Calculations on monoclinic silver tetrachloroaurate (AgAuCl4) in C2/c with r²SCAN+rVV10 yield a calculated band-gap energy of 0.71 eV.
With HSE06, we obtain for alpha-magnesium bismuthide a calculated band-gap energy of 0.24 eV. When Mg3Bi2 (amorphous) is measured, the optical gap is 0.26 eV (film, 85 K, as deposited, unannealed, optical absorption).
With r²SCAN, we obtain for LiMg2Ir in Fm-3m a total magnetic moment per atom of 0.00 μ_B/atom.
With phonons alone in r²SCAN, at 300 K, we obtain for cubic BeRhCoTi in F-43m an electron mean free path λ at 300 K (r2SCAN) of 64.3 nm.
With HSE06, we obtain for Ba2CaWO6 in Fm-3m a cell volume per atom of 14.8 Å^3/atom. As measured, Ba2CaWO6 (I4/m) has a volume of 14.76 Å³/atom (diffraction).
Calculations on RbCaHF2 in P4/mmm with HSE06 yield a calculated band-gap energy of 5.74 eV.
Calculations on trigonal Al2TeO6 in P-31m with r²SCAN+rVV10 yield a ΔHf of -2.37 eV atom⁻¹.
Calculations on monoclinic W2ScLuN6 in Pc (pair: Lu Sc) with a learned potential yield a lowest energy to swap two atoms with a machine-learned force field (MLFF-optimized cells, not reoptimized by DFT) of 0.08 eV and an E(lowest other ordering) − E(crystal) from an ML potential (ML-relaxed cells without DFT relaxation, smallest cells only unless clearly negative in another) of -6 meV per atom.